Within GGA-PBEsol, MgGd2Ge2 (P4/mbm) (+1% biaxial strain in the (100) plane) is found to have a unit-cell parameter c of 4.266 Å, a mass density of 7.144 g/cc, a mean nearest-neighbour (NN) spacing of 2.765 Å, a minimum distance from Gd to its nearest neighbors of 2.963 Å, a d_max from Gd to its first coordination shell of 3.810 Å and a perpendicular strain ε⊥ along the (100) normal of -0.728 %. Experiment gives unstrained MgGd2Ge2 (P4/mbm) a = 7.29, c = 4.28 Å (X-ray diffraction). SnPbCd2Zn4Te8 (Pm) (-2.4% biaxial strain in the (010) plane) was studied in GGA-PBE, where its volume equals 32.9 Å³/atom. Cs₂Ag₂TiSe₄ (P4₂/mcm) was studied in HSE06 hybrid DFT, where its computed band gap Eg equals 2.03 eV. W₂Ta₂GeSi₇ (Pm) was studied in GGA-PBEsol, where its volume equals 14.1 Å³/atom. Within vdW-DF2, SnCdS₂ (P6̄m2) is found to have an enthalpy of formation of -0.54 eV/atom. ordered InCl₀.₂₅I₀.₇₅ (P3m1) was studied in PBEsol+D3(BJ) (remark: doubtful: it includes the strain energy of another functional's geometry), where its enthalpy of formation equals -0.59 eV/atom. Within GGA-PBE, lithium aluminum disulfide (LiAlS₂) (Pmmm) is found to have a volume of 21.7 Å³/atom. Pt₂Pd₂GeSi (Pmmm) was studied in SCAN, where its enthalpy of formation equals -0.67 eV/atom. CsRbSn₂Cl₆ (P4/mmm) was studied in PW91, where its electron effective mass m* equals 0.15 m_e. In₂GaTlSb₄ (Pm) was studied in PET-OMat-S (machine-learned potential), where its bulk modulus B equals 37 GPa. TiSn (P6₃/mmc) was studied in MACE-MPA-0 (machine-learned potential) (remark: without LO-TO splitting), where its highest-frequency Γ mode without LO–TO splitting equals 239 cm⁻¹. Within GGA-PBE, Mn₂Pt₂GaBi (R3m) (spin-unpolarized) is found to have a near-Fermi-level density of states (DOS, window half-width ≈ 0.4 eV) of 1.937 states/eV per atom and an energy relative to the FM-initialized state of 1505 meV per Mn atom. Within rSCAN, wurtzite aluminum phosphide (P6₃mc) (at p = 4 GPa) is found to have a volume of 19.6 Å³/atom. KLaZr₂O₆ (Amm2) (with the lattice vectors of KLaTi₂O₆) was studied in GGA-PBE, where its computed band gap Eg equals 3.37 eV. Within GW (G0W0@PBE), KAgTa₂O₆ (R32) is found to have a computed direct gap Eg,dir of 3.460 eV. Within r2SCAN+D3(BJ), ZrCl4 (P2/c) (at 3 GPa) is found to have a d_max from Zr to its first coordination shell of 2.640 Å and a relative change in volume ΔV/V0 of -12.58 %. Within WC, HfTiN₂Cl₂ (Pmm2) (remark: doubtful: it includes the strain energy of another functional's geometry) is found to have an enthalpy of formation of -1.79 eV/atom. r-boron nitride (R3m) was studied in rev-vdW-DF2, where its cell length a equals 2.511 Å, its unit-cell parameter c equals 9.713 Å, its mass density equals 2.332 g/cc, its mean nearest-neighbour (NN) spacing equals 1.450 Å and its min. NN distance for B equals 1.450 Å. Experiment gives BN (R3m) a = 2.504, c = 10.01 Å (r-BN) and a density of 2.25 g/cm³ (rhombohedral). tetragonal La₂CoO₄ (I4/mmm) was studied in GGA-PBE, where its volume equals 13.4 Å³/atom. Experimentally, La2CoO4 (Cmce) has a volume of 13.50 Å³/atom (diffraction). Within GGA-PBE, Sr2PbSn3O9 (P4/mmm) (at 4.5 GPa) is found to have a volume of 13.8 Å³/atom. ordered Si₀.₅Ge₀.₅ (Cm) (biaxial ε∥ = +1%, (001) plane) was studied in GFN1-xTB (tight binding) (remark: doubtful: the gap is so narrow that the bands may be inverted), where its directionally averaged hole effective mass (harmonic mean) equals 0.183 m_e. Within PET-MAD-S 1.6 (machine-learned potential), ScBAs₂ (Cm) (biaxial ε∥ = +1.5%, (001) plane) is found to have a volume of 17.9 Å³/atom. TaAl (P4/mmm) was studied in GGA-PBE, where its ⟨vF⟩ equals 5.367 10⁵ m/s. Within r2SCAN meta-GGA, Mg₃ZnS₂Se₂ (I4/mmm) (under uniaxial strain of +1.5% in the [100] direction) is found to have a directionally averaged hole effective mass (harmonic mean) of 0.442 m_e.